1. trigonal Na₂Ta₂Se₃S in P3m1, (0001) biaxial strain, ε = -2%: r²SCAN V/N 19 Å3/atom
2. AgCuHgSnSe4 in Aem2: SevenNet-0 (machine-learned potential) V/N 28 Å3/atom
3. monoclinic BaFeCoP₂ in C2: SevenNet-l3i5 (machine-learned potential) V/N 18 Å3/atom
4. orthorhombic BaAgNaSe₂ in Cmme: HSE V/N 27 Å3/atom
5. orthorhombic V₂MoGe in Ama2: GGA-PBEsol V/N 14 Å3/atom
6. MoSi2-type Cr₂Al, +1% [001] uniaxial strain: GGA-PBEsol V/N 12 Å3/atom
7. orthorhombic CoGaGe in Pnma, (001) biaxial strain, ε = -2.25%: MACE-MPA-0 (machine-learned potential) V/N 14 Å3/atom
8. tetragonal Mg₄TbNi₄Al₄ in I4/mmm: GGA-PBE V/N 16 Å3/atom
9. Be3Hg3SeTe5 in P3m1, -1% uniaxial strain along [0001]: PET-OMAD-S (machine-learned potential) V/N 27 Å3/atom
10. CaRhAs in P213, at 4 GPa: PET-OMAD-S (machine-learned potential) V/N 20 Å3/atom
11. tetragonal Sr₂AgCuS₂F₂ in P4̄m2: optB88-vdW V/N 18 Å3/atom
12. KZnCdBO3Cl2 in R3, at 0.5 GPa: r²SCAN V/N 22 Å3/atom
13. C15Bi2O15W3 in P-1, at 2 GPa: r²SCAN+rVV10 V/N 15 Å3/atom; vs experimental value: C15Bi2O15W3 (P-1) at ambient pressure: volume 17.61 Å³/atom (diffraction)
14. rhombohedral Ti₂VNi₃ in R3̄m: GGA-PBEsol V/N 13 Å3/atom
15. WGe2 in I4/mmm, +2.4% biaxial strain in the (001) plane: r²SCAN V/N 16 Å3/atom
16. trigonal Sr₃Fe₃Si₂NbO₁₄ in P321, spin-parallel state: GGA-PBEsol V/N 13 Å3/atom
17. Fe8GaN4 in I4/m: r²SCAN V/N 10 Å3/atom
18. L12 TiCo₃ in Pm3̄m: MEAM (force field) V/N 12 Å3/atom; vs experimental value: volume 11.38 Å³/atom (diffraction)
19. monoclinic TiSn₃S₄Te₄ in C2: GGA-PBEsol V/N 27 Å3/atom
20. orthorhombic NiPdIn₂ in Pmm2: r²SCAN V/N 16 Å3/atom
21. Zr2AlO in P63/mmc: r²SCAN V/N 16 Å3/atom
22. tetragonal silicon disulfide in P4₂/nmc: r²SCAN+D3(BJ) V/N 21 Å3/atom; vs experimental value: SiS2 (I-42d): volume 21.34 Å³/atom (diffraction)
23. tetragonal Ba₂FeZnN in P4/mmm: SevenNet-l3i5 (machine-learned potential) (remark: not the ground state) V/N 25 Å3/atom
24. rhombohedral Ge₆NbTe₈ in R3̄: rev-vdW-DF2 V/N 30 Å3/atom